We ran DFT-HSE06 on Na$_{4}$Se$_{3}$S (P3m1, #156) and found that its computed band gap is 1.64 eV. When V$_{4}$Fe$_{3}$Co$_{3}$Al$_{2}$ (I4/mmm, #139) is calculated with MACE-MPA-0 (machine-learned potential), the ΔE$_{f}$ is -0.26 eV atom⁻¹. When ZrNiGe (P6$_{3}$mc, #186) is calculated with r²SCAN+rVV10, the computed band gap is 0.00 eV. We ran DFT-PBEsol on PdB (P-3m1) (remark: without LO-TO splitting) and found that its ω$_{max}$(Γ) is 631 cm⁻¹. We ran DFT (LDA) on L12 TiCo3 (Pm-3m) and found that its mean density of states in a window of roughly ±0.2 eV centred on E$_{F}$ is 1.194 states/eV per atom, its mean magnitude of the group velocity on the Fermi surface is 2.439 10⁵ m/s, its degree of spin polarisation around E$_{F}$ is -56.40 % and its largest local magnetic moment (spin contribution) is 0.993 μB. When WAl (P4/nmm) is calculated with DFT (LDA), the volume is 14.9 Å3/atom. We ran DFT-PBEsol on InGa$_{2}$ (R-3m, #166) and found that its ΔE$_{f}$ is 0.10 eV atom⁻¹. We ran BLYP on La$_{2}$Au (Pnnm, #58) (fixed La$_{2}$Ir cell) and found that its mean density of states in a window of roughly ±0.4 eV centred on E$_{F}$ is 1.703 states/eV per atom. We ran DFT-r2SCAN on Mg$_{5}$ScPd$_{3}$Zn$_{3}$ (Imm2, #44) and found that its volume is 16.7 Å3/atom. When Al$_{3}$Rh$_{3}$Ni$_{2}$PdZn$_{3}$ (Imm2, #44) is calculated with MACE-MPA-0 (machine-learned potential), the Γ-point frequency of the computational cell's topmost phonon branch is 301.1 cm⁻¹. We ran MACE-MPA-0 (machine-learned potential) on Sc$_{2}$As (P4/nmm, #129) and found that its volume is 19.9 Å3/atom. Experimentally, unstrained MgB2 (P6/mmm) has a volume of 9.68 Å³/atom (diffraction). We ran DFT-HSE06 on AlB2-type magnesium diboride (ε_[11-20] = -3%, uniaxial) and found that its volume is 9.3 Å3/atom.